Formula & Symmetry & Case & Functional & Remark & Result & experimental value \\
\hline
Sc$_{3}$Ni$_{3}$In$_{4}$ & Im$\bar{3}$m & - & r²SCAN & - & E$_{form}$ -0.35 eV per atom & - \\
MgPtB & P2$_{1}$3 & ISPIN = 1 & GGA-PBE & - & volumetric mass density 8.67 g/cm^3; atomization energy per atom 4.76 eV per atom; N(E$_{F}$) 0.50 per eV per atom & - \\
CsSnI$_{3}$ & Pnma & - & r²SCAN+rVV10 & - & magnetic moment 0.00 μB/atom & - \\
RuS$_{2}$ & I$\bar{4}$m2 & - & r²SCAN & - & V/N 17.6 Å³ per atom & RuS2 (Pa-3): volume 14.72 Å³/atom (diffraction) \\
TlFe$_{2}$OCl$_{5}$ & P4/mbm & - & r²SCAN+U+rVV10 & - & magnetic moment 0.00 μB/atom & - \\
ThCr2Si2-type SrCo$_{2}$P$_{2}$ & I4/mmm & - & r²SCAN & the magnetic order is undecided & largest site-resolved magnetic moment 0.59 Bohr magnetons; saturation magnetization 0.16 T; unsigned degree of spin polarisation at E$_{F}$ 29 %; magnetic energy difference ΔE = E$_{other}$ − E$_{FM}$ (lowest-energy other order) 2 meV per magnetic atom & - \\
LaPt$_{2}$Si$_{2}$ & P4/nmm & - & GGA-PBEsol & - & V/N 17.9 Å³ per atom & - \\
NaH$_{4}$BO$_{4}$ & Pba2 & - & r²SCAN+rVV10 & - & Debye sound velocity 2.96 km/s; maximum speed of sound in any direction 6.55 km/s; lowest elastic wave velocity along any direction 1.42 km/s; polycrystalline acoustic impedance 11.2 MRayl; minimum lattice thermal conductivity at 300 K (Cahill model) 1.26 W/m·K & - \\
β-Co2As2O7 & C2/m & double counting: following, kelvin: 600 & PBEsol+DMFT at 600 K & - & magnetic-ion character at the poorer band edge in DMFT, set to 0 if gapless or if a wide band determines the gap 0.0 %; average long-lived magnetic moment of the Co atoms from DMFT 2.9 Bohr magnetons & - \\
Mn(HPO4)(OH) & Cc & - & r²SCAN+U+rVV10 & - & volumetric mass density 3.24 g/cm^3; ΔE vs. competing phases 30 meV/atom & - \\
AgTaCl7 & P21/m & - & r²SCAN+rVV10 & - & calculated bandgap energy 0.57 eV & - \\
CsTi2OTe2 & P4/mmm & - & PBEsol+Gutzwiller & - & m*/m$_{band}$ (Gutzwiller approximation) 1.17; T-linear electronic heat capacity coefficient per formula unit within the Gutzwiller approximation (GA) 5.1 mJ/(mol K²); single-axis root-mean-square local moment of the most magnetic atom in the Gutzwiller approximation 1.47 Bohr magnetons & - \\
ScNi2As2 & I4/mmm & - & r²SCAN & - & V/N 14.9 Å³ per atom & - \\
CsAuCd & Imm2 & - & r²SCANh & - & V/N 33.0 Å³ per atom & - \\
GdY2H5 & I-4m2 & - & r²SCAN & - & volumetric mass density 5.26 g/cm^3; ΔE vs. competing phases 36 meV/atom; atomization energy per atom 3.69 eV per atom; N(E$_{F}$) 0.28 per eV per atom & - \\
PbThO3 & Pm-3m & - & HSE & - & calculated bandgap energy 1.95 eV & - \\
ordered LiBa$_{0.5}$Ca$_{0.5}$N & Pmn2$_{1}$ & - & r²SCAN & - & E$_{form}$ -0.64 eV per atom & - \\
NaBaP & P$\bar{6}$2m & - & r²SCAN+rVV10 & - & volumetric mass density 3.77 g/cm^3; ΔE vs. competing phases -75 meV/atom; atomization energy per atom 3.29 eV per atom & - \\
Lu$_{3}$Ru$_{11}$B$_{4}$ & P6/mmm & - & r²SCAN & - & largest site-resolved magnetic moment 1.00 Bohr magnetons; saturation magnetization 0.00 T; unsigned degree of spin polarisation at E$_{F}$ 0.0 %; magnetic energy difference ΔE = E$_{other}$ − E$_{FM}$ (lowest-energy other order) -9 meV per magnetic atom & - \\
V2ReBr8 & P2 & - & r²SCAN+U & - & largest site-resolved magnetic moment 2.51 Bohr magnetons; saturation magnetization 0.00 T; magnetic energy difference ΔE = E$_{other}$ − E$_{FM}$ (lowest-energy other order) -30.3 meV per magnetic atom & - \\
Cs$_{2}$OsO$_{4}$F$_{2}$ & Imm2 & - & HSE & - & calculated smallest direct band-gap energy E$_{g}$,dir 3.77 eV & - \\
CeIrBe & P4/nmm & - & r²SCAN & - & volumetric mass density 10.42 g/cm^3; ΔE vs. competing phases 63 meV/atom; atomization energy per atom 5.55 eV per atom; N(E$_{F}$) 1.20 per eV per atom & - \\
MgPdGa$_{2}$ & Cmcm & - & r²SCAN & - & magnetic moment 0.00 μB/atom & - \\
PtRhTe2I2 & C2/m & - & r²SCAN+rVV10 & - & V/N 28.8 Å³ per atom & - \\
LiAlS$_{2}$ & Pmc2$_{1}$ & - & r²SCAN+rVV10 & - & V/N 19.5 Å³ per atom & - \\
CsLiZnSe$_{2}$ & I$\bar{4}$m2 & - & r²SCAN & - & V/N 26.0 Å³ per atom & - \\
TiCrBe2 & P4/mmm & no spin & r²SCAN & - & E$_{form}$ 0.06 eV per atom & - \\
KNaS & Pnma & - & HSEsol & - & magnetic moment 0.00 μB/atom & - \\
Cu$_{2}$MnSiSe$_{4}$ & I$\bar{4}$2m & - & r²SCAN+rVV10 & - & V/N 21.4 Å³ per atom & - \\
LuTa$_{2}$WB$_{8}$ & P6/mmm & - & r²SCAN & - & bulk modulus B 280 GPa & - \\
Ni$_{2}$SnP & Pnma & - & r²SCAN & - & volumetric mass density 7.65 g/cm^3; atomization energy per atom 4.38 eV per atom; N(E$_{F}$) 0.30 per eV per atom & - \\
Na$_{2}$MgCl$_{4}$ & I$\bar{4}$2d & - & r²SCAN+rVV10 & - & magnetic moment 0.00 μB/atom & - \\